Computed values

* Nd₃TlTe₂ in Pnma, orthorhombic: HSE (remark: 4f levels left out) calculated band gap 0.0 eV
* SnZr₁₅O₃₂ in P1, triclinic: G0W0 with spin-orbit coupling calculated band gap 5.4 eV
* NiTaP₂(011) in Pnma, orthorhombic, non-spin-polarized: r²SCAN surface energy 1.6 J/m2
* RhTm₃Ge₂ in Pnma, orthorhombic: r²SCAN bulk modulus 88 GPa
* ReHf₁₅O₃₂ in P1, triclinic: HSE calculated band gap 3.2 eV
* Ga₂Ca₂O₅ in Ima2, orthorhombic, Zn_Ga defect: r2SCAN, against HSE06's band edges defect's acceptor level, above the valence-band top 1.17 eV, defect's deepest level, from the nearer band edge 1.17 eV
* Zr₃C in R-3m, rhombohedral, isolated Sn impurity: r²SCAN heat of solution of Sn -2.23 eV, heat of solution of Sn at saturation -0.49 eV, change of volume by one atom of Sn -3.0 Å³
* SnTl₄I₆ in Pbam, orthorhombic: r2SCAN+rVV10 density 6.63 g/cm³, energy above competing phases -5 meV/atom, cohesive energy 2.62 eV/atom
* La3Sc in Pm-3m: r2SCAN+rVV10 volume 33 Å³/atom
* NbSe in P-6m2: r2SCAN+rVV10 shear modulus 88 GPa, Young's modulus 224 GPa
* Ti3SiN in Cmcm, (011) surface: r²SCAN work function 3.7 eV
* Al₂Mo₃Nb₃ in Pmm2, orthorhombic, non-spin-polarized: r²SCAN density 7.95 g/cm³, cohesive energy 5.66 eV/atom, states at Fermi level 0.933 per eV per atom
* NiWO4 in P21/c: r2SCAN+U+rVV10 shear modulus 95 GPa, Young's modulus 244 GPa
* Mg2HgTe3 in Imm2: r2SCAN+rVV10 calculated band gap 1.7 eV
* Ga₂Fe₅Mn₅ in C2/m, monoclinic: r²SCAN bulk modulus 118 GPa
* TiSc₂N₃ in P-3m1, trigonal: r2SCAN+rVV10 shear modulus 190 GPa, Young's modulus 452 GPa
* Mo₁₇OsN₃₆ in Cm, monoclinic: r²SCAN bulk modulus 346 GPa
* rock-salt lanthanum phosphide(100) in Fm-3m, cubic: r²SCAN (remark: on (100), next to La and P) barrier to splitting gaseous H2 in r2SCAN 0.976 eV, barrier to splitting adsorbed H2 in r2SCAN 1.06 eV, transition-state energy for splitting H2 in r2SCAN 0.98 eV, energy of H2's fragments side by side in r2SCAN 0.95 eV
* AgZr₄N₂ in Cmcm, orthorhombic: r²SCAN magnetic moment 0.0 μB/atom
* HoGa6 in P4/nbm, (100) surface: r²SCAN work function 4.1 eV
* Ga2SiSe in I-42d, (110) surface: the study of adsorption in HSE06+D4 (starting from r2SCAN+rVV10's structures) adsorption energy of O by HSE06+D4 -0.17 eV, adsorption energy of S by HSE06+D4 -0.63 eV, adsorption energy of O less that of S by HSE06+D4 0.458 eV
* CdHg₇Cu₁₆Ge₈S₃₂ in Cm, monoclinic: r2SCANh density 5.41 g/cm³, energy above competing phases 1 meV/atom
* AgNbO₃ (silver niobate) in Cmcm, orthorhombic: HSE volume 12 Å³/atom [observed: AgNbO3 (Pbcm): volume 12.15 Å³/atom (292 K, diffraction)]
* ErNiSb in P63/mmc: r²SCAN (remark: 4f levels left out) calculated band gap 0.0 eV